Computed values

Within r2SCAN+rVV10, ZrSn2F8 (C2/m) is found to have an average volume per atom of 13.5 Å^3/atom. Within r2SCAN+rVV10, Cs2LiCdSb2 (Ibam) is found to have an average volume per atom of 35.7 Å^3/atom. Within r²SCAN, SrIrO3 (P-1) is found to have an average volume per atom of 12.6 Å^3/atom. Within r²SCAN, PuTiO5 (C2/m) is found to have an average volume per atom of 12.9 Å^3/atom. Within r²SCAN, K2Si4O9 (P-1) is found to have an average volume per atom of 15.8 Å^3/atom. In experiments on K2Si4O9 (P63/m), the volume is 12.00 Å³/atom (diffraction). Within r²SCAN, Pb2P3O10 (Cm) is found to have an average volume per atom of 13.3 Å^3/atom. Within r²SCAN, NbAu2Zn (P4/mmm) is found to have an average volume per atom of 16.5 Å^3/atom. BiCoPtO6 (P-31c) was studied in r2SCAN+U, where its average volume per atom equals 11.3 Å^3/atom. Within r2SCAN+U, SrNi2TeO6 (R3) is found to have an average volume per atom of 11.7 Å^3/atom. Within r²SCAN, Cr2FeIr (Pmmm) is found to have an average volume per atom of 13.4 Å^3/atom. Cu2PtSi (Immm) was studied in r²SCAN, where its average volume per atom equals 12.7 Å^3/atom. Within r²SCAN, VRuB (P-62m) is found to have an average volume per atom of 10.7 Å^3/atom. Sc4NiCu2Ga (R-3m) was studied in r²SCAN, where its average volume per atom equals 17.0 Å^3/atom. SrPt2CuAl (I-4m2) was studied in r²SCAN, where its average volume per atom equals 19.2 Å^3/atom. GdFe5P3 (Pnma) was studied in r²SCAN, where its average volume per atom equals 13.4 Å^3/atom. Nd2ScRhO6 (P21/c) was studied in r²SCAN, where its average volume per atom equals 12.5 Å^3/atom.